{"formula": "BaCaSe4Sr2", "sg": "P2/m, no. 10", "xc": "rev-vdW-DF2", "computed band gap Eg [eV]": 2.19}
{"formula": "AgAuCaLa", "sg": "F-43m, no. 216", "xc": "HSE06", "formation energy per atom [eV/atom]": -0.55}
{"formula": "Cl6Cs2InLi", "sg": "P-3m1, no. 164", "experiment": "Cl6Cs2InLi (R-3m): volume = 28.02 Å³/atom (diffraction)", "xc": "HSE06", "V/N [A^3/atom]": 30.2}
{"formula": "Cu4V3", "sg": "P6/mmm, no. 191", "xc": "HSE06", "DOS within ~0.2 eV of EF [states/eV per atom]": 0.413}
{"formula": "Al4AsPSb2", "sg": "R3m, no. 160", "case": "+1.2% shear deformation between [1-100] and [11-20]", "xc": "optB88-vdW", "computed band gap Eg [eV]": 0.45}
{"formula": "Ba3Lu2O7", "sg": "I4/mmm", "case": "at 12 GPa", "xc": "SG4", "V/N [A^3/atom]": 15.0}
{"formula": "Al2LaSi2", "sg": "P-3m1, no. 164", "case": "+2% (0001) biaxial strain", "xc": "PET-MAD-S 1.6 (machine-learned potential)", "E(ε) − E(0) [meV atom⁻¹]": 6.509, "average in-plane stress (tensile positive) [GPa]": 2.306}
{"formula": "LaNi2OP", "sg": "Cmcm, no. 63", "xc": "PBEsol", "Debye temperature from elastic constants [K]": 451.5}
{"formula": "Cu5SbTi", "sg": "P4/mmm, no. 123", "xc": "LAK", "V/N [A^3/atom]": 15.9}
{"formula": "N2STi2", "sg": "I4/mmm, no. 139", "xc": "PBEsol", "bulk modulus [GPa]": 146}
{"formula": "CuIr2Y2", "sg": "Immm, no. 71", "xc": "r2SCAN", "V/N [A^3/atom]": 19.5}
{"formula": "B4HfMg", "sg": "P6/mmm, no. 191", "case": "1/1 superlattice", "xc": "PBEsol", "formation energy per atom [eV/atom]": -0.57}
{"formula": "MnFeIr2", "sg": "I-4m2", "xc": "r2SCAN", "magnetic moment [μB per atom]": 1.50}
{"formula": "Al2BaO7Sb2", "sg": "R32, no. 155", "xc": "r2SCAN", "computed lowest direct bandgap [eV]": 4.013}
{"formula": "Ag2CuZn", "sg": "C2/m, no. 12", "xc": "PET-OMat-S (machine-learned potential)", "minimum optical phonon frequency ω_min at the Γ point (imaginary modes negative) [cm⁻¹]": 78.94}
{"formula": "ErPtP", "sg": "F-43m", "xc": "rVV10+U", "minimum optical phonon frequency ω_min at the Γ point (imaginary modes negative) [cm⁻¹]": 114.4}